Computed values

crystal  symmetry  case  method  remark  result  observed
Fe<sub>10</sub>Cr<sub>2</sub>Tm  Immm, no. 71  -  DFT-PBE  -  lattice constant a 4.657 Å; lattice constant b 8.306 Å; lattice constant c 8.397 Å  -
ordered In<sub>0.4</sub>Ga<sub>0.2</sub>Al<sub>0.4</sub>P  R3m, no. 160  -  HSEsol  -  calculated smallest direct gap 1.902 eV  -
CaF2-type cobalt disilicide  -  -  DFT-PBE  -  volume 12.9 Å³ per atom  volume 12.87 Å³/atom (diffraction)
Sn2GeSiO8  C2/m  -  rigid-ion Morse (force field)  without LO-TO splitting  top optical phonon 929 cm⁻¹  -
TaTi  Cmmm, no. 65  uniaxial strain ∥ [100]: +1.5%  DFT-PBEsol  -  density of states within about 0.2 eV of the Fermi level 1.763 states/eV per atom; mean Fermi velocity 3.593 10⁵ m/s; energy relative to the unstrained cell 1.073 meV/atom; uniaxial stress, positive in tension 1.175 GPa  -
ordered GaSe<sub>0.5</sub>S<sub>0.5</sub>  -  atomically thin sheet, biaxial strain ε<sub>∥</sub> = +1%  vdW-DF-cx  doubtful  ionization potential 5.96 eV  -
TiSSe  -  atomically thin sheet  DFT-PBEsol  -  work function 5.42 eV  -
Pd<sub>2</sub>BaPAs  P4mm, no. 99  -  PET-OMat-S (machine-learned potential)  without LO-TO splitting  top optical phonon 265 cm⁻¹  -